RuCuAg [I4mm], +1% biaxial strain in the (110) plane / GGA-PBEsol / volume: 13.9 Å³ per atom
Fe (iron) [I4/mmm], +1.6% biaxial strain in the (001) plane / r²SCAN / volume: 11.6 Å³ per atom; vs experimental value: unstrained Fe (Im-3m): volume 11.77 Å³/atom (300 K, diffraction)
PbSi3C2Ge2 [P3m1], at 6 GPa / GFN1-xTB (tight binding) / volume: 16.3 Å³ per atom
NbTaLi2O6 [R3] / r²SCAN / volume: 10.5 Å³ per atom
TaSbS5 [Amm2] / SevenNet-0 (machine-learned potential) (remark: doubtful: it relaxed to a cell whose proportions differ from the given one's by over 8%) / volume: 26.2 Å³ per atom
alpha-germanium telluride [R3m], +2.4% uniaxial strain along [0001] / RPBE / volume: 29.8 Å³ per atom; vs experimental value: unstrained GeTe (Fm-3m): volume 27.27 Å³/atom (diffraction)
CsCl-type HgLu / PET-OMat-S (machine-learned potential) / volume: 24.2 Å³ per atom; vs experimental value: volume 23.46 Å³/atom (diffraction)
TiTaCAl [R3m] / GGA-PBE / volume: 14.3 Å³ per atom
Sc4YBN6 [P4mm] / GGA-PBEsol / volume: 11.4 Å³ per atom
NbTa4HfC6 [P3m1], -2.4% uniaxial strain along [11-20] / GGA-PBEsol / volume: 11.0 Å³ per atom
Ge2ZrTiO6 [Pmm2] / SevenNet-0 (machine-learned potential) / volume: 13.6 Å³ per atom
CaF2-type cobalt disilicide, at 12 GPa / SCAN / volume: 11.8 Å³ per atom; vs experimental value: CoSi2 (Fm-3m) at ambient pressure: volume 12.87 Å³/atom (diffraction)
ZrGe2SiO8 [Cmm2] / LDA / volume: 9.6 Å³ per atom
AgBr (silver bromide) [F-43m] / vdW-DF-C09 / volume: 28.6 Å³ per atom; vs experimental value: AgBr (Fm-3m): volume 24.04 Å³/atom (diffraction)
SnO [Pmn21], -1% uniaxial strain along [001] / PBE+D3(BJ) / volume: 18.6 Å³ per atom; vs experimental value: unstrained SnO (P4/nmm): volume 17.48 Å³/atom (diffraction)
CrCoMgO4 [Pnma] / PBE+U / volume: 9.3 Å³ per atom
VSi5C6 [P-4m2], +0.75% uniaxial strain along [001] / GFN1-xTB (tight binding) / volume: 11.2 Å³ per atom
InAlSc8N10 [R-3m], at 3 GPa / PET-OMAD-S+D3(BJ) (machine-learned potential) / volume: 10.6 Å³ per atom
In4PAsSb2 [R3m], -1% biaxial strain in the (0001) plane / GGA-PBE / volume: 31.7 Å³ per atom
Ga2NbSc [Pmm2] / GGA-PBEsol / volume: 17.7 Å³ per atom
AlB3N3Sb [Pmm2] / PBE+D3(BJ) / volume: 18.1 Å³ per atom
WHfTe8 [P422] / MACE-MPA-0 (machine-learned potential) / volume: 30.1 Å³ per atom
SrAsNO2 [P4/mmm] / MACE-MPA-0 (machine-learned potential) / volume: 11.9 Å³ per atom
HfTi2V2N5 [R3m], -0.8% biaxial strain in the (0001) plane / GFN1-xTB (tight binding) (remark: doubtful: it relaxed to a cell whose proportions differ from the given one's by over 8%) / volume: 8.7 Å³ per atom
MnCo [R-3m] / GGA-PBEsol (remark: doubtful) / volume: 10.1 Å³ per atom
SnBe2SiN4 [Ama2] / AM05 / volume: 9.7 Å³ per atom
Al3GaO6 [R3], +0.75% biaxial strain in the (11-20) plane / PET-MAD-S 1.6 (machine-learned potential) / volume: 8.9 Å³ per atom
WSnO5 [I4mm], at 12 GPa / PET-OMat-S (machine-learned potential) / volume: 16.9 Å³ per atom
Gd3Ru8C6 [Fmmm] / PBE+U / volume: 13.1 Å³ per atom
Cd4SSe3 [Pm] / Stillinger-Weber (force field) / volume: 26.9 Å³ per atom
Hg3CdTe4 [P-43m] / r²SCAN / volume: 35.5 Å³ per atom
AlInO3 [Pm-3m] / LDA / volume: 9.6 Å³ per atom